First-principles data

Al12Cr (Im-3, cubic) was studied in r²SCAN, where its polycrystalline Poisson's ratio ν (Hill average) equals 0.233, its longitudinal sound speed in the polycrystalline material equals 7.705 km s⁻¹, its transverse acoustic velocity v_T in polycrystalline form equals 4.545 km s⁻¹ and its θ_D from the mean sound velocity equals 596.0 K.
Within PBEsol, Cu3Co4 (I4/mmm, tetragonal) is found to have a transverse acoustic velocity v_T in polycrystalline form of 2.973 km s⁻¹ and a θ_D from the mean sound velocity of 448.1 K.
Within r²SCAN, Ni2Zr3HfGe2Si2 (Cm, monoclinic) (under biaxial strain of -1.5% in the (010) plane) (remark: doubtful: the average over energy may be far from the value at the Fermi level itself, and can even change the other way) is found to have a DOS near E_F (about ±0.2 eV) of 0.508 states/eV per atom.
Within PET-OMat-S (machine-learned potential), AuCeGe (P63mc, hexagonal) is found to have a V/N of 23 Å3/atom. In the lab, it shows a volume of 22.79 Å³/atom (diffraction).